PET-OMat-S (machine-learned potential) gives ScNbSn4 (F222) (+1% biaxial strain in the (010) plane) an E(ε) − E(0) of 2.600 meV per atom and a mean in-plane stress (negative in compression) of 1.823 GPa.
DFT-PBEsol predicts that perite PbBiO2Cl has an a of 5.613 angstrom, a b-axis lattice constant of 12.24 angstrom, a c of 5.568 angstrom, a D_calc of 8.393 g/cm3, a ⟨dNN⟩ of 2.473 angstrom and a d_min(Cl–first shell) of 3.249 angstrom. In the lab, it shows a = 5.627, b = 12.425, c = 5.575 Å (diffraction, on the paper's own axes) and a density of 8.16 g/cm³ (perite).
DFT (LDA) predicts that α-lithium aluminium oxide (R-3m, No. 166) ((11-20) in-plane biaxial strain of +0.5%) has a calculated energy band gap of 6.7 eV.
DFT-PBEsol predicts that orthorhombic Hf2ZrSnO8 (Pmm2, No. 25) has a volume per atom of 11 A^3/atom.